First-principles data

Nb1 Pt2 [#139]; SCAN; volume: 16.0 Å³ per atom [expt.: Nb1 Pt2 (Immm): volume 15.60 Å³/atom (diffraction)]
C1 Ge1 Si10 [#8]; r2SCAN+SOC; density of states within about 0.4 eV of the Fermi level: 0.051 states/eV per atom
Cs2TlTaSe4 [I-42m]; B3PW91; theoretical band gap: 3.67 eV
Mg2 Si2 Sr1 [#139]; DFT-PBEsol; lowest optical phonon at the zone centre (negative if imaginary): 123.9 cm⁻¹; resistivity from phonons at 300 K (in the basal plane): 38.06 μΩ cm; resistivity from phonons at 300 K (along c): 30.67 μΩ cm; electron-phonon coupling constant λ: 0.308; electrons' mean free path at 300 K: 8.473 nm
cinnabar HgTe, biaxially strained by +1% in the (11-20) plane; DFT-HSE06; volume: 33.7 Å³ per atom [expt.: unstrained HgTe (F-43m): volume 34.01 Å³/atom (diffraction)]
FeMnPt3Ni4 [Imm2]; BEEF-vdW (remark: doubtful: it includes the strain energy of another functional's geometry); energy of mixing from FePt4Ni4 and FeMn4Ni4 in the I4/mmm structure: -65.88 meV/atom
B1 Cu1 Hg1 S4 Zn1 [#82]; DFT-PBEsol; mean electron effective mass: 0.17 electron masses
Pt1 S1 [#131], biaxially strained by -3% in the (100) plane; M11; theoretical band gap: 6.10 eV [expt.: unstrained Pt1 S1 (tetragonal, B17, P42/mmc): optical gap 0.8 eV (polycrystal)]
Ba4 H4 S1 Se1 [#65]; PET-OMat-S+D3(BJ) (machine-learned potential); transverse speed of sound in a polycrystal: 1.807 km/s; elastic Debye temperature: 210.9 K
Hf1 N6 Ti4 Zr1 [#123]; DFT-PBEsol; resistivity at 300 K: 24.5 μΩ cm
AgAuBr2Cl2 [P-1]; r2SCANh; theoretical band gap: 1.23 eV
WV3C4 [Pmm2]; DFT-PBEsol (remark: without LO-TO splitting); highest zone-center phonon frequency: 657 cm⁻¹
O2 Si1 [#182]; QSGW; theoretical smallest direct gap: 10.34 eV [expt.: O2 Si1 (P42/mnm): optical gap 8.75 eV (single crystal, 290 K, optical absorption threshold)]
Al1 As1 B3 N3 [#160]; GFN1-xTB (tight binding); bulk modulus: 208 GPa
Ir1 Ni3 Sc2 [#166]; HISS; theoretical band gap: 0.00 eV
Al1 As3 In3 Sb1 [#160]; DFT-r2SCAN (remark: without LO-TO splitting); highest zone-center phonon frequency: 317 cm⁻¹